Simulation summary

| crystal | space group | case | method | remark | result | experiment |
|---|---|---|---|---|---|---|
| GaBAs2 | P-4m2, tetragonal | at a pressure of 3 GPa | TASK | - | theoretical smallest direct gap 1.312 eV | - |
| In2AlAs3 | P3m1, trigonal | - | HISS | - | theoretical smallest direct gap 1.325 eV | - |
| SrTiIrGa | F-43m | - | HSE06 | - | theoretical smallest direct gap 1.571 eV | - |
| Sn4HgPbS2Te4 | Cm, monoclinic | - | N12 | - | theoretical smallest direct gap 0.769 eV | - |
| HfO2 | Pca21 | -4.5% uniaxial strain along [001] | vdW-DF3-opt2 | - | theoretical smallest direct gap 4.358 eV | unstrained HfO2 (monoclinic, P21/c): smallest direct gap 5.61 eV (powder, 300 K, diffuse reflectance) |
| Ba4Zn2BiAsSb2 | Pm, monoclinic | - | MS0 | - | theoretical smallest direct gap 0.413 eV | - |
| Ag2PbO2 | C2/c, monoclinic | - | r2SCAN | - | theoretical smallest direct gap 1.920 eV | - |
| ordered In0.5Al0.5P0.5Sb0.5 | Pmm2, orthorhombic | (001) biaxial strain, ε = -3% | HSE06 | - | theoretical smallest direct gap 0.832 eV | - |
| RhGaS | Pmn21, orthorhombic | [010] axis strained by +2%, remaining dimensions unchanged | HISS | - | theoretical smallest direct gap 1.190 eV; energy relative to the unstrained cell 5.303 meV/atom; uniaxial stress, positive in tension 5.245 GPa | - |
| tetragonal AgInS2 | - | (001) biaxial strain, ε = -4.5% | B3PW91 | - | theoretical smallest direct gap 1.721 eV | unstrained AgInS2 (I-42d): band gap 1.87 eV (300 K) |
| Cs2HOCl | P21/m | - | B1WC | - | theoretical smallest direct gap 5.184 eV | - |
| La2S2Te | Immm, orthorhombic | - | r2SCAN | - | theoretical smallest direct gap 2.547 eV | - |
| Ga2AlP3 | I-4m2, tetragonal | - | r2SCAN | - | theoretical smallest direct gap 2.080 eV | - |
| PN2F5 | Immm | - | rVV10 | - | theoretical smallest direct gap 5.937 eV | - |
| Bi2Te2O7 | C2/m | -1% uniaxial strain along [100] | DSH | - | theoretical smallest direct gap 4.964 eV | - |
| CsCd4As3 | P4/mmm, tetragonal | - | M08-HX | - | theoretical smallest direct gap 2.723 eV | - |
| Pb2SnS2Te | P-3m1, trigonal | at a pressure of 2 GPa | LDA | doubtful: the gap is so narrow that the bands may be crossed or inverted | theoretical smallest direct gap 0.069 eV | - |
| LiSc2TaO6 | R3 | - | GW (G₀W₀@PBEsol) | - | theoretical smallest direct gap 6.392 eV | - |
| NaIn3P2Te2 | P-4m2, tetragonal | lattice fixed to that of AgIn3P2Te2 | HSE06 | - | theoretical smallest direct gap 1.564 eV | - |
| Ca2SCl2 | P-3m1, trigonal | - | CAM-B3LYP | - | theoretical smallest direct gap 8.421 eV | - |
| Rb4SSe | R-3m | - | HSE06 | - | theoretical smallest direct gap 3.026 eV | - |
| KHBr2 | I4/mcm, tetragonal | - | HISS | - | theoretical smallest direct gap 6.146 eV | - |
| ZnGa2SiAs4 | I-42m, tetragonal | ε_biax = +2% in the (100) plane, all other strains zero | optB88-vdW | - | theoretical smallest direct gap 0.323 eV | - |
| skutterudite IrSb3 | - | (111) biaxial strain, ε = -2.4% | SOGGA | - | theoretical smallest direct gap 0.281 eV | - |
| Ba3Lu4O9 | R3 | +2.4% biaxial strain in the (10-10) plane | B3PW91 | - | theoretical smallest direct gap 5.202 eV | unstrained Ba3Lu4O9 (R3): band gap 5.64 eV (powder, diffuse reflectance) |
| Mg3Be3Se4Te2 | P3m1 | on the lattice of Cd3Be3Se4Te2 | r2SCAN | - | theoretical smallest direct gap 1.777 eV | - |
| InGaBAlAs4 | Pm | on the lattice of InGaBAlP4 | BLYP | doubtful: the gap is so narrow that the bands may be crossed or inverted | theoretical smallest direct gap 0.122 eV | - |
| K2RhO2F | P-3m1 | - | LDA | - | theoretical smallest direct gap 1.643 eV | - |
| LiSrP | P4/nmm, tetragonal | - | SCAN | - | theoretical smallest direct gap 1.212 eV | - |
| In3GaAlSb5 | R3m | +1.5% shear strain between [0001] and [1-100] | HSE06 | - | theoretical smallest direct gap 0.329 eV; energy relative to the unstrained cell 0.545 meV/atom; shear stress 0.356 GPa | - |
| YAlO3 | Pnma, orthorhombic | - | HISS | - | theoretical smallest direct gap 8.297 eV | - |
| ordered Hf0.5Zr0.25Ti0.25O2 | Cmm2, orthorhombic | (001) biaxial strain, ε = +2.4% | HSE06 | - | theoretical smallest direct gap 4.292 eV; energy relative to the unstrained cell 15.58 meV/atom; mean in-plane stress, positive in tension 8.316 GPa | - |